First-principles data

We ran DFT-LDA on Ni3Te2 (010) in P21/m (slab thickness = 3.8 Å) (remark: doubtful: it includes the strain energy of another functional's geometry) and found that its surface energy is 1.03 J/m².
We ran MACE-MPA-0 (machine-learned potential) on Al7Cu in Cmmm and found that its enthalpy of formation is -0.02 eV/atom.
We ran GGA-PBEsol on Al3Pt2 (10-10) in P-3m1 (slab thickness = 7.3 Å) and found that its density of states within about 0.2 eV of the Fermi energy is 0.273 states/eV per atom.
We ran GGA-PBEsol on SnCuAg2 in Pmn21 and found that its enthalpy of formation is 0.01 eV/atom.
When Zn2SrN2 (11-20) in P-3m1 (slab thickness = 7.1 Å) is calculated with r2SCAN meta-GGA, the electron affinity is 2.81 eV.
When ReMo in R-3m is calculated with GGA-PBE, the density of states within about 0.4 eV of the Fermi energy is 0.962 states/eV per atom.
We ran GGA-PBE on In substituting for Mo (site 3 of 3) in TiMo3N2 in Imm2 (6.67% In) and found that its density of states within about 0.4 eV of the Fermi energy is 0.511 states/eV per atom.
When an atomically thin sheet of AlInSe2 is calculated with revTPSS (remark: doubtful), the valence band maximum below the vacuum level is 6.08 eV.
We ran GGA-PBEsol on a Zn_Cu center in GaCuPCl in I212121 (12.5% Zn-doped) and found that its lattice parameter a is 5.506 angstrom, its unit cell dimension b is 5.615 angstrom, its c-axis lattice parameter is 10.57 angstrom, its avg. dopant–NN distance (2 neighbors) is 2.295 angstrom and its ΔV_atom/V_atom is 1.130 %.
When a Se_i⁰ center in Cd3Mg3SeTe5 in P3m1 (36 atoms per supercell) is calculated with DFT-LDA, the calculated maximum gap around the Fermi energy is 0.920 eV and the calculated HOMO-LUMO gap is 0.920 eV.
When PtGa4 in Ccce is calculated with r2SCAN meta-GGA (remark: doubtful), the volume is 18.3 Å^3/atom.
We ran GGA-PBE on a Te_Se⁰ center in Pb2SeTe in R-3m (32 atoms per supercell) and found that its average outward movement of the atoms coordinating the defect site is 0.091 angstrom and its maximum change in position of a host atom is 0.101 angstrom.
When BiSb3Se6 in Cm is calculated with MACE-MPA-0+D3(BJ) (machine-learned potential), the K0 is 36 GPa.
When the (11-20) surface of CaMg2Bi2 in P-3m1 (4.7 Å film) is calculated with HSE06@PBE, the valence band maximum below the vacuum level is 4.76 eV.
When Ta2BP (11-20) in R-3m (slab thickness = 6.7 Å) is calculated with GGA-PBE, the work function φ is 4.24 eV.
When an atomically thin sheet of BiSbTe3 in R3m (thickness of 3 layers) is calculated with PBE+D3(BJ) (remark: doubtful), the electron affinity is 4.45 eV.
When Co6TiGe6 (10-11) in P6/mmm (slab thickness = 7.6 Å) is calculated with GGA-PBE, the work function φ is 4.83 eV.
When La3AlC in Pm-3m is calculated with r2SCAN meta-GGA, the density of states within about 0.4 eV of the Fermi energy is 0.640 states/eV per atom.
We ran DFT-LDA on AlIn4P3As2 in Cm and found that its calculated E_gap is 0.41 eV.
We ran HSE06+D3(BJ) on the (010) surface of B3AlP2As2 in Cm (3.4 Å film) and found that its calculated E_gap is 2.07 eV.
When a neutral O vacancy (next to 1 W) in WMoO6 in P4/nmm (32-atom cell) is calculated with GGA-PBEsol (remark: doubtful), the total spin magnetic moment of the cell is 0.219 μB and the max. atomic spin moment ms is 0.017 μB.
We ran HSE06 hybrid DFT on NbCuO3 (100) in C2/m (slab thickness = 7.6 Å) and found that its calculated E_gap is 2.70 eV. When bulk NbCuO3 (Pc) is measured, the band gap is 1.57 eV (powder, diffuse reflectance).
We ran MACE-MPA-0 (machine-learned potential) on Bi2Sb2Se3Te3 in C2/m and found that its enthalpy of formation is -0.28 eV/atom.
When Ga substituting for Al (6-fold site) in δ-Pd2Al3 in P-3m1 (1 in 18) is calculated with r2SCAN meta-GGA, the density of states within about 0.4 eV of the Fermi energy is 0.223 states/eV per atom.
When Ge3C2 in Cm is calculated with DFT-LDA, the volume is 13.4 Å^3/atom.
When a Ru_Os⁰ center in Al4RuOs in C2/m (36 atoms per supercell) is calculated with GGA-PBEsol, the average outward movement of the atoms coordinating the defect site is -0.003 angstrom and the maximum change in position of a host atom is 0.012 angstrom.
We ran GGA-PBE on Ta2Si (101) in I4/mcm (slab thickness = 3.9 Å) and found that its density of states within about 0.2 eV of the Fermi energy is 0.838 states/eV per atom.
We ran r2SCAN meta-GGA on NiPdGe2 (010) in Pmc21 (slab thickness = 18.0 Å) (remark: doubtful: it includes the strain energy of another functional's geometry) and found that its surface energy is 1.59 J/m².
When an atomically thin sheet of Ge4H is calculated with HSE06 hybrid DFT, the valence band maximum below the vacuum level is 4.65 eV.
We ran MACE-MPA-0+D3(BJ) (machine-learned potential) on a Ge_Bi center (next to 6 S) in Bi2Sb2S3Te3 in Cm (substituted fraction x = 1/6) and found that its substitutional energy is 0.44 eV.
When a (111)-cut slab of Ni3Pt (approximately 8 Å thick) is calculated with GGA-PBEsol, the net magnetic moment μ is 0.64 μB per atom.
We ran GGA-PBEsol on GaInAs2 (11-20) in P3m1 (slab thickness = 4.1 Å) and found that its valence band maximum below the vacuum level is 5.43 eV.